Simulation summary

SrBi2O4 (C2/m) by hybrid DFT (HSE06) → calculated largest energy gap near the Fermi level 3.735 eV, calculated ε(lowest unoccupied) − ε(highest occupied) 3.735 eV
Cs2LiTlCl6 (#225), Na at the Li position, substituted fraction x = 1/4 by DD-PBE0 (remark: doubtful) → calculated largest energy gap near the Fermi level 3.910 eV
Al2AsSb (#25) by DFT (r2SCAN) → calculated largest energy gap near the Fermi level 0.933 eV, calculated ε(lowest unoccupied) − ε(highest occupied) 0.933 eV
In2Po5, Zn at the In position in a sheet, substituted fraction x = 1/10 by r2SCAN+D3(BJ) → calculated largest energy gap near the Fermi level 1.178 eV, calculated ε(lowest unoccupied) − ε(highest occupied) 0.000 eV
cubic magnesium silicide, Nb at the Mg position, Nb doping level: 2.5% by DFT (PBEsol) (remark: doubtful: the moment doesn't fit the electron count, so bands are partly filled on this k-mesh) → calculated largest energy gap near the Fermi level 0.268 eV, calculated ε(lowest unoccupied) − ε(highest occupied) 0.000 eV; vs experiment: undoped Mg2Si (antifluorite, Fm-3m): band gap = 0.77 eV (0 K)
K2NaIrCl6 (#87) by hybrid DFT (HSE06) → calculated largest energy gap near the Fermi level 3.287 eV, calculated ε(lowest unoccupied) − ε(highest occupied) 3.287 eV
CdI2-type nickel dioxide by rVV10 → calculated largest energy gap near the Fermi level 0.708 eV, calculated ε(lowest unoccupied) − ε(highest occupied) 0.708 eV
Pb4Hf3TiO12 (#6), Sb at the Pb position (site 3 of 3), substituted fraction x = 1/8 by DD-r2SCANH → calculated largest energy gap near the Fermi level 2.383 eV, calculated ε(lowest unoccupied) − ε(highest occupied) 2.075 eV, total spin moment per cell 1 μ_B, largest atomic spin magnetic moment 0.753 μ_B
chalcopyrite zinc tin arsenide (#122) by r2SCAN+D3(BJ) → calculated largest energy gap near the Fermi level 0.321 eV, calculated ε(lowest unoccupied) − ε(highest occupied) 0.321 eV; vs experiment: band gap = 0.7 eV (polycrystal, thermal gap from Arrhenius slope of high-temperature conductivity)
Ga5Al2P7 (#160), neutral interstitial Li, supercell size: 42 atoms by DFT (r2SCAN) → calculated largest energy gap near the Fermi level 1.585 eV, calculated ε(lowest unoccupied) − ε(highest occupied) 0.000 eV
KNaLaTaO5 (#129) by hybrid DFT (HSE06) → calculated largest energy gap near the Fermi level 5.173 eV, calculated ε(lowest unoccupied) − ε(highest occupied) 5.173 eV
PbBrI (#166) by HSE06+D3(BJ) → calculated largest energy gap near the Fermi level 2.816 eV, calculated ε(lowest unoccupied) − ε(highest occupied) 2.816 eV
InAl4P5 (I-4m2) by DFT (r2SCAN) → calculated largest energy gap near the Fermi level 1.848 eV, calculated ε(lowest unoccupied) − ε(highest occupied) 1.848 eV
Sr2Bi2O2Te3 (#12), neutral missing Te atom (4-fold site), supercell size: 27 atoms by B3LYP → calculated largest energy gap near the Fermi level 1.415 eV, calculated ε(lowest unoccupied) − ε(highest occupied) 1.415 eV
K3ReC4N4O2 (#2), Ga at the C position (site 1 of 2), substituted fraction x = 1/8 by HISS → calculated largest energy gap near the Fermi level 3.140 eV, calculated ε(lowest unoccupied) − ε(highest occupied) 3.140 eV, total spin moment per cell 1 μ_B, largest atomic spin magnetic moment 0.648 μ_B
strontium orthostannate (Sr2SnO4) (#138), Ce at the Sr position, substituted fraction x = 1/8 by DD-r2SCANH (remark: doubtful: the moment doesn't fit the electron count, so bands are partly filled on this k-mesh) → calculated largest energy gap near the Fermi level 2.168 eV, calculated ε(lowest unoccupied) − ε(highest occupied) 0.000 eV, total spin moment per cell 1 μ_B, largest atomic spin magnetic moment 0.976 μ_B; vs experiment: undoped Sr2SnO4 (Cmce): optical gap = 4.6 eV (roughly, at an unstated temperature, by optical absorption)